rhombohedral Bi2Te3
functional: LDA
remark: doubtful: it includes the strain energy of another functional's geometry
E_form: -0.2 eV per atom
measured: formation enthalpy -77.4 kJ/mol (298 K)

LiTlS (lithium thallium sulfide) [P3m1, trigonal], shear strain of +2.25% between the [0001] and [1-100] directions
functional: r2SCAN+D4
lowest zone-centre optic mode frequency (negative when imaginary): 101.9 1/cm
relative permittivity εr (electronic contribution, averaged over directions): 6.225
long-wavelength refractive index n∞ averaged over polarisation directions: 2.495

Ba5P4 (barium phosphide) [Cmce, orthorhombic]
functional: r²SCAN
total (electronic + ionic) dielectric constant: 24

intermetallic Zr2PdPt3Al2 [P3m1, trigonal]
functional: GGA-PBEsol
room-temperature resistivity: 27 μΩ·cm

HfSnS2Te2 [P3m1, trigonal]
functional: HSE06+D3(BJ)
C33: 43.09 GPa
C44: 16.33 GPa
Voigt-Reuss-Hill Poisson ratio ν_VRH: 0.266

Pt2Si [I4/mmm], +1.8% shear strain between [110] and [001]
functional: GGA-PBEsol
lowest zone-centre optic mode frequency (negative when imaginary): 136.6 1/cm

In5P4Sb [Cm, monoclinic], +1% uniaxial strain parallel to [100]
functional: PET-OMAD-S+D3(BJ) (machine-learned potential)
lowest zone-centre optic mode frequency (negative when imaginary): 40.57 1/cm

CeFeGe3 (cerium iron germanide) [I4mm, tetragonal], +2% uniaxial strain parallel to [001]
functional: HSE
calculated band gap Eg: 0.0 eV
measured: unstrained CeFeGe3 (I4mm): band gap 0 eV (a metal, no gap)

Co2RuSi2 (cobalt ruthenium silicide) [I4/mmm, tetragonal], -1% (001) biaxial strain
functional: LDA
density of states within about 0.2 eV of the Fermi energy: 1.217 states/eV per atom

LiTaSe3 (lithium tantalum selenide) [R3c, rhombohedral]
functional: r²SCAN
remark: doubtful: the cells may differ in a second way, such as a distortion that only some of them made, so their differences needn't come from the stated change
calculated minimum direct band gap: 1.115 eV

intermetallic Ti4RuPd [P4/mmm, tetragonal]
functional: GGA-PBEsol
E_form: -0.5 eV per atom

Y3AlN (yttrium aluminum nitride) [Pm-3m, cubic]
functional: vdW-DF-cx
density of states within about 0.4 eV of the Fermi energy: 0.383 states/eV per atom
highest zone-center phonon frequency of the computed cell: 433.4 1/cm

ScS2 [C2/m]
functional: HSE
calculated band gap Eg: 2.4 eV

ZrPd2 [Fddd]
functional: HSE12
density of states within about 0.2 eV of the Fermi energy: 0.161 states/eV per atom

AuCuIn2O4 (gold copper indium oxide) [P-6m2, hexagonal]
functional: GGA-PBEsol
remark: without LO-TO splitting
maximum zone-center phonon frequency (no LO-TO splitting): 690 1/cm

CaO2 (calcium oxide) [Immm, orthorhombic], under an applied pressure of 10 GPa
functional: PET-OMat-S (machine-learned potential)
average volume per atom: 12 Å³/atom